First-principles data

## TiNb3CN3 (P4/mmm), +1% biaxial strain in the (001) plane
PET-OMat-S (machine-learned potential) results
volume: 11.0 Å³ per atom

## cubic perovskite BaTiO3, +1.5% uniaxial strain along [110]
PBEsol results
volume: 12.7 Å³ per atom
lab value: unstrained BaTiO3 (Pm-3m): volume = 13.61 Å³/atom (diffraction)

## ordered Cd0.25Zn0.75S0.5Se0.5 (Cmm2), +2.4% biaxial strain in the (100) plane
Stillinger-Weber (force field) results
volume: 23.2 Å³ per atom

## Lu6AuCd (Pm-3), at 6 GPa
PET-OMat-S (machine-learned potential) results
volume: 23.6 Å³ per atom

## cubic perovskite AgMgF3 (Pm-3m)
PET-MAD-S 1.6 (machine-learned potential) results
volume: 11.9 Å³ per atom

## potassium vanadium oxide K4V2O5 (C2/c)
PBE+U results
volume: 19.6 Å³ per atom

## tantalum niobium phosphide TaNb2P3 (Amm2)
PBEsol results
volume: 15.5 Å³ per atom

## ordered Ga0.5Al0.5N (P3m1), -2% biaxial strain in the (0001) plane
PET-OMAD-S (machine-learned potential) results
volume: 10.6 Å³ per atom

## molybdenum tin selenide MoSn2Se6 (C2/m)
rVV10 results
remark: not the ground state
volume: 25.4 Å³ per atom

## antiperovskite La3AlN (Pm-3m), at 1 GPa
PBE+D3 results
volume: 25.3 Å³ per atom

## strontium zirconium tin sulfide Sr2ZrSnS6 (P-3m1), at 4.5 GPa
PBEsol results
volume: 21.8 Å³ per atom

## barium tin oxide BaSnO2 (P4mm)
PBEsol results
volume: 17.9 Å³ per atom

## wurtzite InN (P6_3mc), -1.5% uniaxial strain along [0001]
PBEsol results
volume: 15.3 Å³ per atom
lab value: unstrained InN (P63mc): volume = 15.39 Å³/atom (diffraction)

## rutile GeO2 (P4_2/mnm)
r2SCAN results
volume: 9.3 Å³ per atom
lab value: volume = 9.23 Å³/atom (diffraction)

## ordered Sn0.5Si0.5O2 (C2/c)
MACE-MPA-0+D3(BJ) (machine-learned potential) results
volume: 18.0 Å³ per atom

## ZrCo6Ge3Si3 (P-6m2), +0.8% biaxial strain in the (0001) plane
PBEsol results
volume: 12.4 Å³ per atom

## Ni-Ag-In compound Ni3AgIn2 (I4mm)
PBE results
volume: 16.5 Å³ per atom

## cobalt nickel silicide CoNiSi2 (Pmn2_1), +1% biaxial strain in the (001) plane
PBEsol results
volume: 11.7 Å³ per atom

## stannite Cu2ZnSnSe4, at 6 GPa
MACE-MPA-0 (machine-learned potential) results
volume: 21.9 Å³ per atom
lab value: Cu2ZnSnSe4 (I-42m) at ambient pressure: volume = 22.93 Å³/atom (diffraction)

## ordered Al0.2Sc0.8N (I4/m), +0.75% uniaxial strain along [001]
PET-MAD-S 1.6 (machine-learned potential) results
volume: 10.8 Å³ per atom

## B2 PtAl, +0.75% biaxial strain in the (001) plane
MEAM (force field) results
volume: 14.1 Å³ per atom

## ordered W0.5Mo0.5N (P3m1), +2% biaxial strain in the (0001) plane
r2SCAN results
volume: 10.4 Å³ per atom

## ordered W0.5Mo0.5O3 (P4cc), at 5 GPa
PBEsol results
volume: 12.7 Å³ per atom

## γ-InSe (R3m)
r2SCAN+D4 results
volume: 29.8 Å³ per atom